Simulation summary

## C4H5BrClN3 (P-1)
rVV10 results
average volume per atom: 12 Å^3/atom
experimental value: volume = 11.97 Å³/atom (158 K, diffraction)